Simulation summary

Compound  Space group  Case  measured  Theory  Remark  Mean atomic volume [Å³ per atom]
Si4Ge3C  P-43m, cubic  -  -  GFN1-xTB (tight binding)  -  19.5
NbP  I41md  -  -  PBE  -  16.0
GeSi15  Amm2, orthorhombic  -0.8% biaxial strain in the (010) plane  -  PET-OMAD-S (machine-learned potential)  -  20.0
NaAgGeS3  P21, monoclinic  -  -  PBE  -  24.5
In2SSe2  P-3m1, trigonal  -1% biaxial strain in the (0001) plane  -  PET-OMat-S+D3(BJ) (machine-learned potential)  -  24.1
NiAg2Cu4  I4mm, tetragonal  -1.5% biaxial strain in the (001) plane  -  EAM (force field)  -  13.5
HfLu  P-6m2, hexagonal  -  -  WC  -  24.0
Nb4TaN5  C2/m, monoclinic  -  -  PET-OMat-S (machine-learned potential)  -  11.1
GaAlP2  P-4m2  -  -  r2SCAN  -  20.6
Cu2AsBr  P3m1, trigonal  -  -  PET-OMat-S (machine-learned potential)  -  21.0
gallium nitride  P63/mmc, hexagonal  -  GaN (P63mc): volume = 11.52 Å³/atom (diffraction)  r2SCAN  -  9.6
Si2GeO6  C222, orthorhombic  at 5 GPa  -  rigid-ion Morse (force field)  -  14.4
TiInN2  C2/m, monoclinic  -0.5% uniaxial strain along [010]  -  PBE  -  11.5
Ti3Pt3GeSi2  P-6, hexagonal  -  -  PBEsol  -  14.8
Ta3WMo4N4  P4mm, tetragonal  -0.75% biaxial strain in the (001) plane  -  PBEsol  -  12.0
Ga2AlSbAs2  Cm, monoclinic  -  -  r2SCAN  -  24.8
Sr2ZrSnO6  Pmm2  at 6 GPa  -  rigid-ion Morse (force field)  doubtful  13.5
hexagonal La2O3  P-3m1  -4.5% biaxial strain in the (11-20) plane  unstrained La2O3 (Ia-3): volume = 18.62 Å³/atom (diffraction)  PBE  -  16.1
MgLu2Al  Fm-3m, cubic  -  -  r2SCAN  -  23.0
HgZnS2  P3m1, trigonal  at 3 GPa  -  PBEsol  -  21.3
scandium monotelluride  P63/mmc, hexagonal  +3% uniaxial strain along [0001]  unstrained ScTe (P63/mmc): volume = 24.71 Å³/atom (293 K, diffraction)  PET-MAD-S 1.6 (machine-learned potential)  -  25.5
Hf2ZrO6  I4/mmm  at 12 GPa  -  SevenNet-l3i5 (machine-learned potential)  -  10.6
HgB2ZrO6  R-3, rhombohedral  -  -  PBE  -  11.7
ZnScAlO4  R3m  at 4 GPa  -  MACE-MPA-0+D3(BJ) (machine-learned potential)  -  10.7